Simulation summary

At the LDA (VWN) level, rock-salt neptunium monosulfide shows a Fermi-surface average of vF of 1.054 10⁵ m/s, a spin polarization near EF of 79.14 % and a highest spin moment of any atom of 3.344 μB. Experiment gives it an ordered moment of 0.7 μB (for Np).
According to GW (G0W0 from r²SCAN), monoclinic ordered In₀.₃₇₅Ga₀.₅Al₀.₁₂₅N in No. 6 has a calculated bandgap of 1.7 eV.
At the HSE06 level, rhombohedral ordered CaAl₁.₅Ga₀.₅B₂O₇ in No. 146 shows a calculated min. direct gap of 6.362 eV.
According to r²SCAN+SOC, tetragonal ZrHg₂Sb in No. 119 (-2.4% (001) biaxial strain, out-of-plane dimension fixed) has a DOS within ~0.2 eV of EF of 0.444 states/eV per atom and a Fermi-surface average of vF of 4.842 10⁵ m/s.
At the SOGGA11 level, monoclinic Zn₄Pd₆SnPb in No. 12 shows a DOS within ~0.4 eV of EF of 0.386 states/eV per atom.
At the LDA level, orthorhombic Cd₃SnSe₃Te in No. 38 shows a calculated bandgap of 0.0 eV.
According to LDA, orthorhombic In₅AlP₃Sb₃ in No. 38 ([010] axis strained by +2.4%, remaining dimensions unchanged) has a DOS within ~0.4 eV of EF of 0.395 states/eV per atom.
At the B3PW91 level, trigonal ordered AlP₀.₅As₀.₂₅Sb₀.₂₅ in No. 156 shows a calculated min. direct gap of 1.537 eV.
At the HSE06 level, tetragonal AgInGa₅ in No. 123 shows an E_form of 0.1 eV per atom.
At the HSE06 level, rhombohedral CoCu₂Al₄ in No. 166 shows a DOS within ~0.2 eV of EF of 0.248 states/eV per atom, a spin polarization near EF of 5.96 % and a highest spin moment of any atom of 1.861 μB.
At the LDA level, CO2 in Pa-3 shows an E_form of -1.4 eV per atom.
According to PBEsol, triclinic CuAg₃Hg₂Si₂S₈ in No. 1 (under an applied pressure of 1.5 GPa) has a cell volume per atom of 20 Å3/atom.